Computed values

## KSbO3 (R-3)
r2SCANh results
volume: 15.2 Å³/atom
lab value: volume = 15.11 Å³/atom (diffraction)

## monoclinic NiTi2O2(PO4)2 (P2_1/c, No. 14)
r2SCAN+U results
volume: 11.5 Å³/atom

## Li2SrMg2 (R-3m)
r2SCAN meta-GGA results
volume: 26.9 Å³/atom

## monoclinic TaO2F (C2/c, No. 15)
r2SCAN+U results
volume: 14.6 Å³/atom

## monoclinic Al3BN4 (Cm, No. 8)
r2SCAN+rVV10 results
volume: 9.2 Å³/atom

## monoclinic YGa3N4 (Cm, No. 8)
r2SCAN meta-GGA results
volume: 13.0 Å³/atom

## InAsSe (Pnma)
vdW-DF-cx results
volume: 25.8 Å³/atom

## tetragonal Y3RuCu2 (P4/mmm, No. 123)
r2SCAN meta-GGA results
volume: 20.4 Å³/atom

## orthorhombic Rb2Ag3In (Pmma, No. 51)
r2SCAN meta-GGA results
volume: 30.1 Å³/atom

## tetragonal Ga2SnTe (I-42d, No. 122)
HSE06+D3 results
volume: 28.7 Å³/atom

## monoclinic P4Se5 (P2_1, No. 4)
r2SCAN+rVV10 results
volume: 26.5 Å³/atom
lab value: P4Se5 (Pna21): volume = 26.48 Å³/atom (diffraction)

## monoclinic NaFeSnO4 (P2_1/c, No. 14)
r2SCAN+U results
volume: 11.2 Å³/atom

## Cu2Mg3O2(AsO4)2 (P-1)
r2SCAN+U results
volume: 12.2 Å³/atom

## trigonal Li3Cu2Zn4 (P-3m1, No. 164)
r2SCAN meta-GGA results
volume: 13.0 Å³/atom

## TiMn2Al5 (I4/mmm)
r2SCAN meta-GGA results
volume: 14.5 Å³/atom

## cubic GaMo4Se8
r2SCAN meta-GGA results
volume: 20.7 Å³/atom
lab value: volume = 20.17 Å³/atom (100 K, diffraction)

## GaSbS4 (P2/m)
vdW-DF3-opt2 results
volume: 21.1 Å³/atom

## tetragonal CsCuO (I4/mmm, No. 139)
r2SCAN meta-GGA results
volume: 24.5 Å³/atom
lab value: CsCuO (Ama2): volume = 25.60 Å³/atom (diffraction)

## monoclinic GeSbTe (C2/m, No. 12)
rev-vdW-DF2 results
volume: 30.5 Å³/atom

## monoclinic PbRhTe (P2_1/c, No. 14)
r2SCAN meta-GGA results
volume: 23.9 Å³/atom

## hexagonal Ba3Ca (P6_3/mmc, No. 194)
r2SCAN meta-GGA results
volume: 60.4 Å³/atom

## anorpiment (As2S3)
r2SCAN+rVV10 results
volume: 24.6 Å³/atom
lab value: volume = 24.42 Å³/atom (diffraction)

## TiSn2O4 (P42/mbc)
r2SCAN+rVV10 results
volume: 15.2 Å³/atom

## U2RhC2 (I4/mmm)
r2SCAN meta-GGA results
volume: 15.2 Å³/atom

## tetragonal K2HgSnSe4 (I-42m, No. 121)
HSEsol results
volume: 28.0 Å³/atom
lab value: volume = 28.27 Å³/atom (diffraction)

## orthorhombic SiSe (Cmc2_1, No. 36)
r2SCAN+D4 results
volume: 24.6 Å³/atom

## orthorhombic Tc4FeAl5 (Pmmm, No. 47)
r2SCAN meta-GGA results
volume: 14.0 Å³/atom

## Cu2CdSiTe4 (I-42m)
B3LYP results
volume: 29.9 Å³/atom

## hexagonal Er5Si3 (P6_3/mcm, No. 193)
r2SCAN meta-GGA results
volume: 23.5 Å³/atom

## ZrCu (Cm)
r2SCAN meta-GGA results
volume: 17.4 Å³/atom

## tetragonal Ti3Ni4Al2 (I4/mmm, No. 139)
r2SCAN meta-GGA results
volume: 13.1 Å³/atom

## Li3Co3Ge6O16 (P21)
r2SCAN+U results
volume: 10.1 Å³/atom